First-principles data

* Ir3CuAl6 (space group P3m1): DFT-HSE06 calculated band gap 0.0 eV
* Ir5CoAl4 (space group P4/mmm): optB88-vdW+SOC calculated band gap 0.0 eV
* Ba2SrPbS4 (space group P2/m), fixed Ba2SrCaS4 cell: DFT-r2SCAN calculated band gap 2.4 eV
* Nb5Se4 (space group I4/m), strained +2.25% in shear between [001] and [100]: DFT-HSE06 calculated band gap 0.0 eV; vs lab value: unstrained Nb5Se4 (I4/m): band gap 0 eV (a metal, no gap)
* TlSbSeTe (space group R3m): DFT-r2SCAN calculated band gap 0.3 eV
* HfTaSnSe6 (space group Cm): MS2 calculated band gap 0.0 eV
* Y2Pd3ZnSi4 (space group P-4m2), +2% biaxial strain in the (001) plane, other dimensions held: DFT-r2SCAN calculated band gap 0.0 eV
* Rh7Sn3 (space group C2/m): AM05 calculated band gap 0.0 eV
* Al2S3 (aluminum sulfide) (space group Cm): Hartree-Fock calculated band gap 9.2 eV; vs lab value: Al2S3 (α, P61): band gap 4.1 eV (300 K)
* Mo3AsP2 (space group R32), R32 site ordering, fraction of unlike pairs = 67%: DFT-r2SCAN calculated band gap 0.0 eV
* Cs2LiCrBr6 (space group P-3m1), moments aligned ↑↑↓: PBE0 calculated band gap 3.9 eV
* Ag5Sn2 (space group P4/mmm): DFT-HSE06 calculated band gap 0.0 eV
* MnGaNO (space group Pca2_1): PBE0 (remark: not the ground state) calculated band gap 2.3 eV
* Co5CuAg6 (space group Cmmm): DFT-HSE06 calculated band gap 0.0 eV
* Ni2ZnSi2 (space group C2/m): revTPSS calculated band gap 0.0 eV
* Sc6S2Se2Te5 (space group C2/m), under 0.5 GPa: r²SCAN+D3(BJ) calculated band gap 0.7 eV
* C4H4GaI3N2 (space group P-1), (001) in-plane biaxial strain of +0.8%: r²SCAN+D3(BJ) calculated band gap 2.5 eV
* KGdTe2 (space group R-3m): CAM-B3LYP calculated band gap 4.4 eV
* MgPbSSe (space group P-6m2), (0001) in-plane biaxial strain of +0.8%: GW (G0W0 from PBE) calculated band gap 1.1 eV
* NaSrRhF6 (space group P312): DFT-HSE06 calculated band gap 4.7 eV
* BaHfSb2O8 (space group C2/m): DFT (LDA) calculated band gap 2.5 eV
* In4Sn4SbAs3 (space group P-43m): DFT-HSE06 calculated band gap 0.0 eV
* ordered PbHg0.5Zn0.5Se2 (space group Pm): DFT-HSE06 calculated band gap 1.7 eV
* Na2HgMnCl6 (space group R3), spins alternating (10-11) planes: DFT-HSE06 calculated band gap 3.0 eV